First-principles data

We ran AM05 on AlTiZnGa (Pmmm) and found that its mean atomic volume is 15 Å3/atom.
We ran r2SCAN+SOC on BaZn₂ (P6/mmm) and found that its mean atomic volume is 28 Å3/atom.
When Be₂SSe (I-42d) (under 5 GPa) is calculated with DFT-PBEsol, the mean atomic volume is 15 Å3/atom.
We ran PET-MAD-S 1.6 (machine-learned potential) on Ta₃Sn₂PbSe₆ (P-62m) and found that its mean atomic volume is 24 Å3/atom.
We ran r2SCANh on LaGaO3 (P63/mmc) and found that its mean atomic volume is 14 Å3/atom. As measured, LaGaO3 (Pnma) has a volume of 11.78 Å³/atom (diffraction).
When TiSi₂C₃ (Imm2) is calculated with DFT-r2SCAN, the mean atomic volume is 11 Å3/atom.
When RbSi₂N₂I₃ (Pmmn) is calculated with DFT-PBEsol, the mean atomic volume is 24 Å3/atom.
When TaNi₂In (Fm-3m) is calculated with HSE12s, the mean atomic volume is 14 Å3/atom.
When V3MoSi2 (Cmmm) is calculated with DFT-HSE06, the mean atomic volume is 13 Å3/atom.
When SnSi₂P₃ (P1) is calculated with r2SCAN+rVV10, the mean atomic volume is 23 Å3/atom.
When Sb2SeTe2 (C2/m) is calculated with rVV10, the mean atomic volume is 32 Å3/atom. In the lab, Sb2SeTe2 (R-3m) shows a volume of 30.32 Å³/atom (302 K, diffraction).
We ran DFT-PBEsol on Mg3Y2Sc (P4/mmm) and found that its mean atomic volume is 25 Å3/atom.